Calculated properties

1. hexagonal InPdLa in P-62m, #189: PBE cell volume per atom 24.6 Å3/atom
2. MoV3O8 in C2/m: LDA (remark: doubtful) cell volume per atom 9.7 Å3/atom
3. α-Sn in Fd-3m: r2SCAN cell volume per atom 35.4 Å3/atom; vs expt.: volume 34.19 Å³/atom (diffraction)
4. rhombohedral TiMg2SiO6 in R3, #146, -3.6% strain applied along the [0001] axis: MACE-MPA-0 (machine-learned potential) cell volume per atom 9.6 Å3/atom
5. monoclinic SnZrO4 in C2, #5, +0.5% biaxial strain parallel to (001): MACE-MPA-0+D3(BJ) (machine-learned potential) cell volume per atom 23.3 Å3/atom
6. Li2NbBiO6 in R-3: PET-OMAD-S+D3(BJ) (machine-learned potential) cell volume per atom 11.0 Å3/atom
7. rhombohedral Zr3Ge3N8 in R-3m, #166: PBEsol cell volume per atom 11.8 Å3/atom
8. trigonal ordered Sn0.5Ge0.25Si0.25 in P3m1, #156: PET-OMAD-S (machine-learned potential) cell volume per atom 27.7 Å3/atom
9. tetragonal ordered Cd0.25Zn0.25Hg0.5Te in P-42m, #111, +3% strain applied along the [001] axis: CHGNet 0.3.0 (machine-learned potential) cell volume per atom 35.0 Å3/atom
10. corundum-type Ga2O3, -1.5% strain applied along the [1-100] axis: GFN1-xTB (tight binding) cell volume per atom 10.4 Å3/atom; vs expt.: unstrained Ga2O3 (C2/m): volume 10.44 Å³/atom (273 K, diffraction)
11. trigonal Sn2Si6CGe7 in P3m1, #156: PET-OMat-S (machine-learned potential) cell volume per atom 22.2 Å3/atom
12. MgZnO2 in P3m1: PBEsol cell volume per atom 11.9 Å3/atom
13. MnFeAs in P4/nmm, +1.5% uniaxial strain along [110]: PET-OMat-S (machine-learned potential) cell volume per atom 13.8 Å3/atom; vs expt.: unstrained MnFeAs (P4/nmm): volume 14.00 Å³/atom (diffraction)
14. cubic PO2 in Fm-3m, #225: PET-MAD-S 1.6 (machine-learned potential) cell volume per atom 8.7 Å3/atom
15. trigonal GePbCSn in P3m1, #156, +1.5% biaxial strain parallel to (0001): PET-OMat-S (machine-learned potential) cell volume per atom 25.2 Å3/atom
16. orthorhombic ordered Hf0.75Zr0.25O2 in Pmm2, #25: r2SCAN cell volume per atom 11.1 Å3/atom
17. zinc-blende Si0.5Ge0.5: PBE cell volume per atom 21.9 Å3/atom
18. monoclinic Ga2In4PAs5 in C2, #5, -0.75% biaxial strain parallel to (001): SevenNet-0 (machine-learned potential) cell volume per atom 26.8 Å3/atom
19. orthorhombic ordered Cd0.25Zn0.75S in Amm2, #38: SevenNet-0 (machine-learned potential) cell volume per atom 22.7 Å3/atom
20. cubic SnTiSr2O6 in Fm-3m, #225, +1% biaxial strain parallel to (001): PET-MAD-S 1.6 (machine-learned potential) cell volume per atom 12.9 Å3/atom
21. monoclinic VBrCl in Cm, #8, under 0.5 GPa: PBE+D3(BJ) cell volume per atom 21.8 Å3/atom
22. rhombohedral BiTlSe2 in R-3m, #166, under 1.5 GPa: r2SCAN cell volume per atom 29.1 Å3/atom
23. tetragonal ZnLiSbS4 in I-4, #82, under 0.5 GPa: MACE-MPA-0+D3(BJ) (machine-learned potential) cell volume per atom 22.2 Å3/atom
24. rock-salt CdS, starting from the Pmmn structure: PBE+D4 cell volume per atom 20.0 Å3/atom; vs expt.: CdS (F-43m): volume 24.81 Å³/atom (diffraction)
25. tetragonal SrKI3 in P4/mbm, #127: PBE cell volume per atom 49.8 Å3/atom
26. rhombohedral BiSbSTe2 in R3m, #160, +1% biaxial strain parallel to (0001): LDA cell volume per atom 28.9 Å3/atom
27. monoclinic B6P5As in Cm, #8: GFN1-xTB (tight binding) cell volume per atom 12.1 Å3/atom
28. tetragonal Ru5Nb2Ta2Ti in P4/mmm, #123, under 5 GPa: SevenNet-0 (machine-learned potential) cell volume per atom 15.5 Å3/atom
29. tetragonal NbScCa2O6 in P4/mmm, #123, under 3 GPa: PBEsol cell volume per atom 12.5 Å3/atom
30. tetragonal Ga2NSb in P-4m2, #115: r2SCAN+D4 cell volume per atom 18.7 Å3/atom
31. trigonal CuAgCl2 in P3m1, #156: PET-OMAD-S (machine-learned potential) cell volume per atom 21.2 Å3/atom
32. tetragonal AuCoErB2 in I-4m2, #119: MACE-MPA-0 (machine-learned potential) cell volume per atom 12.6 Å3/atom